DFT results

HfK2O3 (P63/mcm, #193)
functional: r2SCAN
mean atomic volume: 15.1 Å^3/atom

ZnBeS2 (Pmn21)
functional: r2SCAN
mean atomic volume: 16.9 Å^3/atom

As2Cs2CuGa (P42/m, #84)
functional: r²SCAN+rVV10
mean atomic volume: 30.9 Å^3/atom

As8Bi8O23 (P1, #1)
functional: r²SCAN+rVV10
mean atomic volume: 15.2 Å^3/atom

IrOs4 (I4/m, #87)
functional: r2SCAN
mean atomic volume: 14.1 Å^3/atom

ordered LiGa0.25Al0.75O2 (P1, #1)
functional: r2SCAN
mean atomic volume: 10.2 Å^3/atom

CdIn2N2 (P63/mmc, #194)
functional: r2SCAN
mean atomic volume: 16.0 Å^3/atom

AlF3 (P1, #1)
functional: r2SCAN
mean atomic volume: 11.2 Å^3/atom
experiment: AlF3 (R-3c): volume 10.90 Å³/atom (diffraction)